Computed values

Hf2RuGe2 (space group P4/mbm, no. 127), neutral Hf on the Ru site, 30-atom cell
functional: DFT (PBEsol)
N(E) within ~0.4 eV of E_F: 0.488 states/eV per atom

InBi (space group Pmmn)
functional: r2SCAN-L
N(E) within ~0.2 eV of E_F: 0.460 states/eV per atom
mean Fermi velocity ⟨v_F⟩: 10.26 10⁵ m/s

Sr2MnGe2OS6 (space group P-421m)
functional: r2SCAN meta-GGA
remark: not the ground state
lattice parameter along the a axis: 9.545 Å
unit-cell edge length c: 6.216 Å
measured: a = 9.521, c = 6.2 Å (295 K, powder X-ray diffraction)

β-tin nitride
functional: MS2
electron effective mass: 0.08 mₑ

Co4Pt3Ni (space group Immm, no. 71)
functional: PBEsol+DMFT
largest persistent d-electron local moment in the paramagnet: 1.158 μ_B
largest instantaneous d-shell magnetic moment: 1.753 μ_B
m*/m_band: 2.501

Ti4C2AsP (11-20) surface (space group P-6m2, no. 187), 7.8 Å film
functional: DFT (PBEsol)
surface energy per unit area: 2.38 J/m²

ZrAu2Al2 (space group P4/nmm, no. 129)
functional: DFT-LDA
N(E) within ~0.2 eV of E_F: 0.462 states/eV per atom

PtNb2Te6 (space group C2/m, no. 12), Mo-for-Nb substitution, 1 in 10
functional: HSE06 hybrid DFT
N(E) within ~0.4 eV of E_F: 0.196 states/eV per atom

NaMnCl3 (space group R-3), (10-11) surface, 5.4 Å film
functional: r2SCAN meta-GGA
electron affinity χ: 2.67 eV

BaTiPt (100) surface (space group P4/nmm, no. 129), 11.3 Å film
functional: HSE06 hybrid DFT
calculated band gap: 0.00 eV

CaPdBi (space group Pnma), (100) surface, 14.8 Å film
functional: r2SCAN meta-GGA
N(E) within ~0.2 eV of E_F: 0.433 states/eV per atom

InGa2P2Sb (010) surface (space group Imm2, no. 44), 8.2 Å film
functional: DFT (PBEsol)
electron affinity χ: 4.15 eV